First-principles data

Task: estimate the HSE result for trigonal Cs-Na-Au-Bi compound CsNa₂Au₃Bi₂ [P-3m1].
Answer: calculated energy gap 0.36 eV

Task: estimate the r²SCAN result for trigonal strontium copper sulfide (Sr₁₃Cu₂S₅) [P3m1] (ISPIN = 1).
Answer: calculated energy gap 0.00 eV

Q: What does r²SCAN give for tetragonal zirconium cobalt phosphide (Zr₄CoP) [I422]?
A: The calculated energy gap is 0.00 eV.

Q: What does GGA-PBE give for cubic cesium rhenium carbide (CsReC₂) [Fd-3m]?
A: The calculated energy gap is 0.00 eV.

Q: What does r²SCAN give for tetragonal rubidium lanthanum hafnium oxide (RbLaHf₂O₆) [I-42m]?
A: The calculated energy gap is 4.50 eV.

Q: What does DD-r2SCANH with spin-orbit coupling give for rhombohedral calcium mercury oxide (CaHgO₂) [R-3m]?
A: The calculated energy gap is 4.75 eV.

Q: What does HSE give for RbKO [P-62m]?
A: The calculated energy gap is 3.29 eV.

Task: estimate the HSE result for tetragonal CdSrSiS₄ [I-4].
Answer: calculated energy gap 3.27 eV
Experiment gives CdSrSiS4 (orthorhombic) a band gap of 3.61 eV (single crystal).

Q: What does HSE give for trigonal TiP₂Se₃S₃ [P-3]?
A: The calculated energy gap is 2.01 eV.

Task: estimate the DD-r2SCANH with spin-orbit coupling result for RaTiO3 [R3m].
Answer: calculated energy gap 5.07 eV

Task: estimate the HSE result for monoclinic palladium tantalum selenide (PdTa₂Se₆) [C2/m].
Answer: calculated energy gap 0.00 eV
When it is measured, the band gap is 0 eV (a metal, no gap).

Q: What does HSE give for monoclinic YKGeS₄ [P2₁]?
A: The calculated energy gap is 3.46 eV.
Measurements on it find a band gap of 3.15 eV.

Task: estimate the HSE result for CmTaO4 [P2/c].
Answer: calculated energy gap 5.25 eV

Task: estimate the HSE result for monoclinic silver zinc oxide (Ag₂ZnO₂) [C2/c].
Answer: calculated energy gap 1.38 eV

Q: What does r²SCAN give for A-site-ordered perovskite V₄Cu₃CaO₁₂?
A: The calculated energy gap is 0.00 eV.

Q: What does HSE give for monoclinic silver zirconium selenide (Ag₂Zr₅Se₁₁) [C2/m]?
A: The calculated energy gap is 0.98 eV.

Task: estimate the GGA-PBE result for triclinic Pd-Ga compound Pd₇Ga₂ [P-1].
Answer: calculated energy gap 0.00 eV

Task: estimate the r²SCAN result for orthorhombic Ce-Rh-Cu compound CeRhCu [Pnma].
Answer: calculated energy gap 0.00 eV

Task: estimate the r²SCAN result for orthorhombic gadolinium nickel silicide (GdNiSi) [Pnma].
Answer: calculated energy gap 0.00 eV

Q: What does HSE give for tetragonal calcium hafnium nitride (CaHfN₂) [P4/nmm]?
A: The calculated energy gap is 2.85 eV.

Q: What does rev-vdW-DF2 give for hexagonal AcCl₂F [P6₃/mmc]?
A: The calculated energy gap is 4.73 eV.

Q: What does HSE give for chalcopyrite zinc silicon arsenide?
A: The calculated energy gap is 1.77 eV.
When it is measured, the band gap is 1.7 eV (chalcopyrite, 300 K, direct).

Task: estimate the r²SCAN result for trigonal AlSbSiO₆ [P312].
Answer: calculated energy gap 2.91 eV

Q: What does r2SCAN+rVV10 give for monoclinic hafnium telluride (Hf₂Te) [C2/m]?
A: The calculated energy gap is 0.00 eV.